| compound | symmetry | case | theory | remark | result | observed |
|---|---|---|---|---|---|---|
| EuIr2Ge2 | No. 139 | on the lattice of CaIr2Ge2 | DFT-r2SCAN | without LO-TO splitting | ω_max(Γ) 277 cm⁻¹ | - |
| TiAuCl6 | No. 2 | on the lattice of ZrAuCl6 | DFT (LDA) | - | magnetic moment 0.00 μB/atom | - |
| KGaTe2 | No. 140 | - | DFT-HSE06 | - | computed bandgap 1.47 eV | - |
| NbB4 | No. 194 | - | HISS+SOC | - | minimum optical phonon frequency ω_min at the Γ point (imaginary modes negative) 146.3 cm⁻¹ | - |
| LaAgMg3In2 | No. 115 | - | DFT-r2SCAN | - | D_calc 5.194 g cm⁻³; mean NN distance 2.942 Å; lattice parameter a 4.790 Å; unit cell dimension c 7.655 Å; mean bond length at the In site for 11-fold coordination 3.218 Å; mean bond length at the Mg site for 11-fold coordination 3.286 Å | - |
| Rb3WO3F3 | No. 146 | - | DFT-PBEsol | - | minimum optical phonon frequency ω_min at the Γ point (imaginary modes negative) 57.79 cm⁻¹; relative permittivity εr (electronic contribution, averaged over directions) 2.538; long-wavelength index of refraction (isotropic average) 1.593; ne − no -0.065 | - |
| HfTa2NbC4 | Pmmm | - | DFT-PBEsol | - | D_calc 12.59 g cm⁻³; mean NN distance 2.229 Å; lattice parameter a 3.168 Å; lattice constant b 4.471 Å; unit cell dimension c 6.343 Å; mean distance between the hafnium site and the 6 closest atoms 2.248 Å | - |
| cubic antiperovskite Ca3GeO | Pm-3m | - | DFT-r2SCAN | - | lattice parameter a 4.704 Å; D_calc 3.331 g cm⁻³; mean NN distance 2.547 Å; mean bond length at the Ca site for 2-fold coordination 2.352 Å | a = 4.728 Å (diffraction) |
| Mg3IrAu2 | No. 123 | - | DFT-HSE06 | - | near-Fermi-level density of states (DOS, window half-width ≈ 0.2 eV) 0.233 states/eV per atom | - |
| La2InTe | No. 63 | - | DFT-HSE06 | - | average volume per atom 33.5 A^3/atom | - |
| NaLa2AgTe4 | No. 10 | - | DFT-r2SCAN | - | average volume per atom 33.2 A^3/atom | - |
| GaAl2BSb4 | R3m | - | DFT-PBEsol | without LO-TO splitting | ω_max(Γ) 538 cm⁻¹ | - |
| Ta2W2Cu | No. 12 | on the lattice of Ta2W2Mo | DFT-r2SCAN | - | minimum optical phonon frequency ω_min at the Γ point (imaginary modes negative) 68.17 cm⁻¹ | - |
| ordered Ta0.5Nb0.5 | No. 227 | - | HSE12s | - | near-Fermi-level density of states (DOS, window half-width ≈ 0.2 eV) 1.171 states/eV per atom; Fermi velocity averaged over the Fermi surface 6.259 10⁵ m/s | - |
| K3AuSeS | No. 161 | - | DFT (LDA) | - | ΔHf -1.03 eV per atom | - |
| InAl2P2Bi | No. 119 | on the lattice of InAl2P2Sb | CAM-B3LYP | - | computed minimum direct energy gap 3.985 eV | - |
| SrYLiSe3 | Cmcm | - | DFT-PBEsol | - | average volume per atom 24.1 A^3/atom | - |
| In4AlP4As | No. 44 | -1.5% biaxial strain in the (010) plane | DFT-PBEsol | - | strain energy per atom 4.611 meV/atom; avg. in-plane stress (+ = tension) -1.997 GPa | - |
| PtCu3 | No. 221 | -1.2% biaxial strain in the (001) plane | DFT-PBEsol | doubtful | Fermi velocity averaged over the Fermi surface 5.727 10⁵ m/s | - |
| PdIn2 | P4/nmm | - | DFT-HSE06 | - | computed bandgap 0.00 eV | - |
| MgZn3S4 | P3m1 | - | DFT-r2SCAN | - | ΔHf -1.15 eV per atom | - |
| orthorhombic WSnO4 | - | +0.75% biaxial strain in the (100) plane | DD-RSH-CAM | doubtful: the cell may not be fully relaxed | computed minimum direct energy gap 2.812 eV | unstrained WSnO4 (β, cubic, P213): band gap 2.6 eV |
| BaMg2O3 | No. 71 | - | DFT-PBEsol | - | total (electronic + ionic) dielectric constant 17.2 | - |
| 2H-YCuO2 | No. 194 | - | DFT-PBEsol | - | minimum optical phonon frequency ω_min at the Γ point (imaginary modes negative) 37.48 cm⁻¹; relative permittivity εr (electronic contribution, averaged over directions) 5.066; long-wavelength index of refraction (isotropic average) 2.251; ne − no -0.133 | - |